DFT results

r2SCAN+D3(BJ) gives Y<sub>2</sub>AgO<sub>2</sub> (No. 139) an average volume per atom of 17.9 Å³/atom.
PET-OMat-S (machine-learned potential) gives HfMoSn<sub>2</sub>S<sub>8</sub> (No. 12) (-0.75% biaxial strain in the (010) plane) a lowest optical phonon frequency at Γ (imaginary shown as negative) of -25.15 cm-1.
r2SCAN predicts that TiV2Ru (F-43m) has a volumetric mass density of 7.539 g cm⁻³, an average nearest-neighbor distance ⟨d<sub>NN</sub>⟩ of 2.618 angstrom, a lattice parameter along the a axis of 6.046 angstrom and a mean distance between the ruthenium site and the 8 closest atoms of 2.618 angstrom.
PBEsol gives ordered Si<sub>1.5</sub>Sn<sub>0.5</sub>O<sub>3</sub> (No. 166) a lowest optical phonon frequency at Γ (imaginary shown as negative) of 123.8 cm-1.
PET-OMAD-S (machine-learned potential) gives VAsP (C2/m) an average volume per atom of 14.6 Å³/atom.
PBEsol gives Ca4MgS5 (Immm) (remark: doubtful) an average electron effective mass of 0.41 m₀.
HSE06 gives NiGa2S4 (C2/m) a magnetic moment per atom of 0.00 μB/atom.
PET-OMAD-S (machine-learned potential) gives Hg<sub>2</sub>Zn<sub>4</sub>S<sub>3</sub>Se<sub>3</sub> (No. 156) (+2% uniaxial strain along [0001]) (remark: without LO-TO splitting) a highest optical phonon frequency at Γ of 318 cm-1.
GW (G₀W₀@PBEsol) gives TlPF6 (R-3m) a computed minimum direct band gap of 9.624 eV.
MACE-MPA-0 (machine-learned potential) predicts that Na2MgSnSe4 (I-4) (at 0.5 GPa) has an average volume per atom of 29.7 Å³/atom.
PET-OMAD-S (machine-learned potential) gives Cu<sub>2</sub>HgTiSe<sub>2</sub>Te<sub>2</sub> (No. 42) a formation enthalpy of -0.31 eV/atom.
HSE06 gives ordered NaCl<sub>0.5</sub>Br<sub>0.5</sub> (No. 115) an ω<sub>max</sub>(Γ) of the simulation cell of 196.8 cm-1.
r2SCAN predicts that LiZnPO4 (I-4) has an average electron effective mass of 0.54 m₀.
PBEsol predicts that TiCo3Ga4 (P4/mmm) has an average volume per atom of 12.4 Å³/atom.
PBEsol gives YNi<sub>2</sub>In (No. 194) a room-temperature resistivity of 20.8 uOhm cm.
PET-MAD-S 1.6 (machine-learned potential) gives ordered Cd<sub>0.8</sub>Hg<sub>0.2</sub>Te (No. 160) (+4.5% shear strain between [11-20] and [0001]) an energy difference ΔE with respect to the unstrained lattice of 2.240 meV/atom and a shear stress τ of 0.481 GPa.
When unstrained Cu2CdSiTe4 (stannite, I-42m) is measured, the density is 5.86 g/cm³ (300 K, X-ray). When unstrained Cu2CdSiTe4 (tetragonal, I-42m) is measured, a = 6.12, c = 11.79 Å. HSE06 gives stannite Cu2CdSiTe4 (I-42m) (+1.5% biaxial strain in the (001) plane) a lattice parameter along the a axis of 6.257 angstrom, a unit-cell edge length c of 11.69 angstrom, a volumetric mass density of 5.648 g cm⁻³, an average nearest-neighbor distance ⟨d<sub>NN</sub>⟩ of 2.600 angstrom, a minimum distance from Si to its nearest neighbors of 2.544 angstrom and a longest Si bond length in the first coordination shell of 2.544 angstrom.
PBEsol gives Cu<sub>3</sub>Al<sub>3</sub>SeS<sub>5</sub> (No. 157) a lattice parameter along the a axis of 6.492 angstrom, a unit-cell edge length c of 6.159 angstrom, a volumetric mass density of 3.773 g cm⁻³ and an average nearest-neighbor distance ⟨d<sub>NN</sub>⟩ of 2.231 angstrom.
r2SCAN gives SnHfSiGeO7 (P1) (-3.6% uniaxial strain along [001]) an average volume per atom of 12.9 Å³/atom.
In experiments on PrAlO3 (R-3c), the volume is 10.78 Å³/atom (diffraction). r2SCAN gives PrAlO3 (R-3c) an average volume per atom of 10.6 Å³/atom.
In the lab, MgO (rocksalt, Fm-3m) shows a highest zone-centre phonon of 401 cm⁻¹ (powder, IR absorption). PBEsol gives MgO (R3m) (remark: without LO-TO splitting) a highest optical phonon frequency at Γ of 636 cm-1.
rMS-RPBEl predicts that RbSnAs (No. 160) (on the lattice of KSnAs) has a computed minimum direct band gap of 0.589 eV.
PBEsol gives GaAl3As2PSb (Pm) an average volume per atom of 23.7 Å³/atom.
LDA gives MgCuP (P63mc) a lowest optical phonon frequency at Γ (imaginary shown as negative) of 119.2 cm-1.
r2SCAN predicts that NbVW (No. 107) has a density of electronic states g(E) within roughly 0.2 eV on either side of the Fermi level of 1.056 states/eV per atom and a mean Fermi velocity ⟨v<sub>F</sub>⟩ of 4.428 10⁵ m/s.
r2SCAN gives MgGaAlSe<sub>2</sub>STe (No. 1) a formation enthalpy of -0.99 eV/atom.
PBEsol predicts that CaMg<sub>3</sub>Se<sub>4</sub> (No. 8) (-2.4% uniaxial strain along [010]) has a lowest optical phonon frequency at Γ (imaginary shown as negative) of 31.90 cm-1, a one-third of the trace of the high-frequency dielectric tensor of 4.639 and a long-wavelength index of refraction (isotropic average) of 2.154.
HSE06 predicts that SnSi5C6 (P3m1) has a computed minimum direct band gap of 3.410 eV.
rev-vdW-DF2 gives SbNO (No. 9) (+1% biaxial strain in the (001) plane, other dimensions held) (remark: doubtful: it relaxed to a cell whose proportions differ from the given one's by over 8%; without LO-TO splitting) a highest optical phonon frequency at Γ of 736 cm-1.
GLLB-SC predicts that Co<sub>4</sub>P<sub>4</sub>SeS<sub>3</sub> (No. 146) (+2.4% biaxial strain in the (10-10) plane, other dimensions held) has a computed energy band gap of 1.28 eV.
LAK gives Y<sub>2</sub>Rh<sub>3</sub>Al (No. 166) (remark: doubtful: it includes the strain energy of another functional's geometry) a formation enthalpy of -0.91 eV/atom.
PBEsol predicts that Rb<sub>2</sub>CdZrO<sub>4</sub> (No. 82) (on the lattice of K2CdZrO4) (remark: without LO-TO splitting) has a highest optical phonon frequency at Γ of 744 cm-1.